First-principles data

When rhombohedral BiI3 is calculated with PBE+D3, the formation enthalpy is -0.77 eV/atom. In the lab, it shows a formation enthalpy of -150.6 kJ/mol (298.15 K, quoted from Cubicciotti).
When Re3Mn3In2C2 in P4mm, tetragonal is calculated with r2SCAN meta-GGA (remark: not the ground state; doubtful), the formation enthalpy is 0.13 eV/atom.
When AlB3P4 in Imm2, orthorhombic is calculated with DFT-LDA (remark: doubtful: it includes the strain energy of another functional's geometry), the formation enthalpy is 0.23 eV/atom.
We ran r2SCAN meta-GGA on NaNbOH3 in P-1 (remark: doubtful: it includes the strain energy of another functional's geometry) and found that its formation enthalpy is -0.69 eV/atom.
When LiYHfZrO6 in I-4, tetragonal is calculated with RPBE, the formation enthalpy is -3.05 eV/atom.
We ran PET-OMat-S (machine-learned potential) on Ta2Si3C3Sn2 in R3m, rhombohedral (remark: doubtful: it includes the strain energy of another functional's geometry) and found that its formation enthalpy is 0.50 eV/atom.
When WRh3 in P6_3/mmc, hexagonal is calculated with r2SCAN meta-GGA (remark: doubtful: it includes the strain energy of another functional's geometry), the formation enthalpy is -0.27 eV/atom.
When Ti4CN3 in C2/m, monoclinic is calculated with optB88-vdW (remark: doubtful: it includes the strain energy of another functional's geometry), the formation enthalpy is -1.72 eV/atom.
We ran DFT-LDA on ordered W0.25Mo0.75C in Pmm2, orthorhombic (remark: doubtful: it includes the strain energy of another functional's geometry) and found that its formation enthalpy is -0.23 eV/atom.
We ran DFT (PBE) on Ni3Cu3Sn2 in Pmm2, orthorhombic and found that its formation enthalpy is -0.07 eV/atom.
When CaCoNiP2 in I-4m2, tetragonal is calculated with DFT (PBEsol), the formation enthalpy is -0.92 eV/atom.
We ran r2SCAN meta-GGA on Sn2SbAuSe5 in P3m1, trigonal (remark: doubtful: it includes the strain energy of another functional's geometry) and found that its formation enthalpy is -0.20 eV/atom.
We ran DFT (PBEsol) on Ga2AlP3 in Cm, monoclinic and found that its formation enthalpy is -0.45 eV/atom.
We ran r2SCAN meta-GGA on HfMo2N3 in P-6m2, hexagonal (remark: doubtful: it includes the strain energy of another functional's geometry) and found that its formation enthalpy is -0.82 eV/atom.
When ordered HgS0.25Se0.75 in P3m1, trigonal is calculated with WC (remark: doubtful: it includes the strain energy of another functional's geometry), the formation enthalpy is -0.17 eV/atom.
We ran DFT-LDA on Ni3Fe in R-3m, rhombohedral (remark: doubtful: it includes the strain energy of another functional's geometry) and found that its formation enthalpy is 0.05 eV/atom.
We ran revTPSS on SnMoS4 in P-6m2 (remark: doubtful: it includes the strain energy of another functional's geometry) and found that its formation enthalpy is -0.42 eV/atom.
When Sr2CrReO6 in Fm-3m, cubic is calculated with vdW-DF-C09 (remark: doubtful: it includes the strain energy of another functional's geometry), the formation enthalpy is -2.57 eV/atom.
We ran DFT (PBEsol) on HfCoSiGe in Pm, monoclinic and found that its formation enthalpy is -0.43 eV/atom.
We ran revTPSS on Ni4InSi in P-6m2 (remark: doubtful: it includes the strain energy of another functional's geometry) and found that its formation enthalpy is -0.23 eV/atom.
When Al8C5 in R-3m, rhombohedral is calculated with DFT (PBEsol), the formation enthalpy is 0.18 eV/atom.
When Mg2GeSiO6 in R3 is calculated with DFT (PBEsol), the formation enthalpy is -2.54 eV/atom.
When Ag3Al in I4/mmm is calculated with DFT (PBE), the formation enthalpy is -0.06 eV/atom.
When TaInF5 in Immm, orthorhombic is calculated with PET-MAD-S 1.6 (machine-learned potential) (remark: doubtful: it includes the strain energy of another functional's geometry), the formation enthalpy is -2.31 eV/atom.
When ordered Mg0.5Zn0.5Te in P3m1, trigonal is calculated with DFT-LDA, the formation enthalpy is -0.52 eV/atom.
We ran r2SCAN+D3(BJ) on Mg3PAs in Pmm2, orthorhombic and found that its formation enthalpy is -0.72 eV/atom.
When Mg3La in Fm-3m, cubic is calculated with vdW-DF-cx, the formation enthalpy is -0.12 eV/atom. In experiments on it, the formation enthalpy is -51.7 kJ/mol (DO3).
When Y2MgP2Br2 in R3m is calculated with AM05 (remark: doubtful: it includes the strain energy of another functional's geometry), the formation enthalpy is -1.24 eV/atom.
We ran DFT-LDA on rock salt SnS in Fm-3m, cubic (remark: doubtful: it includes the strain energy of another functional's geometry) and found that its formation enthalpy is -0.52 eV/atom. Experimentally, SnS (Pnma) has a formation enthalpy of -100 kJ/mol, or -0.5182 eV/atom (298 K).
When ZrWSi4 in P2, monoclinic is calculated with r2SCAN meta-GGA, the formation enthalpy is -0.36 eV/atom.
When ordered InSb0.25As0.75 in P3m1, trigonal is calculated with RPBE+D3, the formation enthalpy is -0.20 eV/atom.
When Ca2SbCl in P3m1 is calculated with DFT (PBEsol), the formation enthalpy is -1.48 eV/atom.